L12 TiPd3, under biaxial strain of -0.75% in the (111) plane
functional: r2SCAN+rVV10
calculated E_gap: 0.00 eV

As2 In4 N1 P1 (#82)
functional: r2SCAN
length of lattice vector a: 5.796 Å
cell parameter along the c axis: 11.40 Å
density: 5.670 g/cm3
average nearest-neighbor distance ⟨d_NN⟩: 2.357 Å
mean As–neighbor distance (4 nearest neighbors): 2.640 Å

As1 Bi3 Co4 La2 (#38)
functional: MACE-MPA-0 (machine-learned potential)
formation energy from the elements: -0.30 eV/atom

Al8 Sc3 Y1 (#156)
functional: OFR2
remark: doubtful: it includes the strain energy of another functional's geometry
formation energy from the elements: -0.51 eV/atom

NbAu2Zn3 (P4/mmm)
functional: HSE06
calculated E_gap: 0.00 eV

Rb2CaCdF6 (Fm-3m)
functional: PBEsol
lowest zone-centre optic mode frequency (negative when imaginary): -58.78 cm-1
ε_∞ (isotropic average): 2.300
orientationally averaged refractive index in the long-wavelength limit: 1.517
linear birefringence (e-ray index minus o-ray index): 0.000

face-centered cubic platinum, uniaxially strained by +3% along [001], zero transverse strain
functional: MEAM (force field)
strain energy: 14.11 meV per atom
uniaxial tensile stress (negative in compression): 9.676 GPa

C5 Sn3 Ti2 (#160)
functional: PBEsol
static dielectric constant: 19.6

Fe3PbGe2 (P-6m2)
functional: r2SCAN
lowest zone-centre optic mode frequency (negative when imaginary): 92.12 cm-1

B2 Ca1 O6 Ti1 (#167)
functional: PBEsol
remark: without LO-TO splitting
highest Γ-point phonon frequency: 1216 cm-1

Zr2InN (R-3m)
functional: rVV10
formation energy from the elements: -1.06 eV/atom

W3Nb (Pm-3n)
functional: HSE06
remark: doubtful
density of states within about 0.2 eV of the Fermi energy: 0.610 states/eV per atom

Li3 O4 Rh1 (#65), under biaxial strain of +2% in the (010) plane
functional: LDA
magnetic moment per atom: 0.00 Bohr magnetons per atom

Al5 As5 Ga1 P1 (#156), under biaxial strain of +2.4% in the (0001) plane
functional: r2SCAN
static dielectric constant: 10.9

ordered In0.25Al0.75As (#215), uniaxially strained by +1.6% along [001], zero transverse strain
functional: mBJ
calculated E_gap: 2.03 eV

K2TaNb5O16 (P1)
functional: PBEsol
remark: doubtful: the cell isn't fully relaxed
effective mass of electrons: 1.61 m_e

ScRhTe (F-43m), +0.75% biaxial strain in the (001) plane
functional: rev-vdW-DF2
cell volume per atom: 21.2 A^3/atom

MgCd2HgS4 (I-42m), +1% biaxial strain in the (001) plane, other dimensions held
functional: PBEsol
remark: without LO-TO splitting
highest Γ-point phonon frequency: 328 cm-1

Sr3GeO (Imma)
functional: r2SCAN
density: 4.539 g/cm3
average nearest-neighbor distance ⟨d_NN⟩: 2.673 Å
length of lattice vector a: 7.119 Å
unit-cell parameter b: 10.10 Å
cell parameter along the c axis: 7.157 Å
mean Sr-site bond distance (CN = 2): 2.551 Å

Ba2SrBr6 (P-62m)
functional: vdW-DF3-opt1
G_VRH: 16.04 GPa
E_Hill: 41.86 GPa
elastic constant C11: 57.68 GPa
elastic constant C12: 29.13 GPa
elastic constant C13: 25.32 GPa

Ir1 Zr5 (#65), with the lattice vectors of Nb5Ir
functional: r2SCAN
lowest zone-centre optic mode frequency (negative when imaginary): 127.8 cm-1

Zr2SSeTe2 (P3m1), -3% biaxial strain in the (0001) plane
functional: LDA
remark: without LO-TO splitting
highest Γ-point phonon frequency: 324 cm-1

SrHfO3 (strontium hafnate) (#148), (0001) in-plane biaxial strain of +2%, no out-of-plane cell relaxation
functional: PBEsol
static dielectric constant: 14.8
lab value: unstrained SrHfO3 (orthorhombic perovskite, Pnma): static permittivity = 26.2 (300 K, parallel-plate capacitance)

Co1 Nb2 Si2 (#71)
functional: PBEsol
cell volume per atom: 13.9 A^3/atom